SrSi4O9 (C2) | PBEsol | theoretical lowest direct band-gap energy E_dir: 4.834 eV
LaNa2CsCl6 (R3) | r²SCAN (remark: doubtful: two programs disagree under PBEsol) | theoretical lowest direct band-gap energy E_dir: 4.981 eV
SiO2 (Cc), +0.8% isotropic strain within the (010) plane | r²SCAN | theoretical lowest direct band-gap energy E_dir: 6.305 eV [expt.: unstrained SiO2 (P42/mnm): optical gap 8.75 eV (single crystal, 290 K, optical absorption threshold)]
KAs4O6Br (P6/mmm), on the lattice of KAs4O6Cl | HSE06 | theoretical lowest direct band-gap energy E_dir: 4.594 eV
SnCaSe2 (R-3m) | LDA | theoretical lowest direct band-gap energy E_dir: 0.770 eV
PdKCsGe2 (P-6m2), +2% isotropic strain within the (10-10) plane | SOGGA | theoretical lowest direct band-gap energy E_dir: 0.357 eV
ScLiSSe (P3m1) | r²SCAN | theoretical lowest direct band-gap energy E_dir: 2.538 eV
Sb4Se4BrCl3 (P3m1), -3.6% uniaxial strain along [1-100] | evGW@r²SCAN | theoretical lowest direct band-gap energy E_dir: 1.713 eV
4H-ZnS, external pressure of 5 GPa | DD-RSH-CAM | theoretical lowest direct band-gap energy E_dir: 4.221 eV [expt.: ZnS (4H, P63mc) at ambient pressure: band gap 3.85 eV]
Cu2MgSiSeTe3 (Cm), +0.75% isotropic strain within the (001) plane | r²SCAN | theoretical lowest direct band-gap energy E_dir: 1.039 eV
PbCd5Se4Te2 (P3m1) | SCAN0 | theoretical lowest direct band-gap energy E_dir: 2.000 eV
gray Se, -3% equibiaxial strain in (10-10), other strain components zero | LDA | theoretical lowest direct band-gap energy E_dir: 1.116 eV [expt.: unstrained Se (P3221): smallest direct gap 1.95 eV (at an unstated temperature)]